Task: estimate the DFT (PBEsol) result for YLa<sub>3</sub>Sb<sub>4</sub> (Cmmm, No. 65).
Answer: density of states within about 0.2 eV of the Fermi level 0.146 states/eV per atom, shear modulus (Hill average) 31.81 GPa, Young's modulus (Hill average) 80.87 GPa, Poisson's ratio (Hill average) 0.271, longitudinal speed of sound in a polycrystal 3.987 km/s and transverse speed of sound in a polycrystal 2.234 km/s

When ScN (Fm-3m) is measured, the highest zone-centre phonon is 340.7 cm⁻¹ (film, spectroscopic ellipsometry).
Task: estimate the r2SCAN meta-GGA result for rock-salt ScN (Fm-3m, No. 225) (+3% uniaxial strain along [111]) (remark: without LO-TO splitting).
Answer: highest zone-center phonon 283 cm⁻¹

Q: What does r2SCAN meta-GGA give for InCu<sub>4</sub>Sc (F-43m, No. 216) (+0.8% uniaxial strain along [001])?
A: The volume is 14.4 Å³ per atom.

Task: estimate the RPA@r2SCAN result for PtSnGe (F-43m, No. 216).
Answer: formation energy -0.31 eV per atom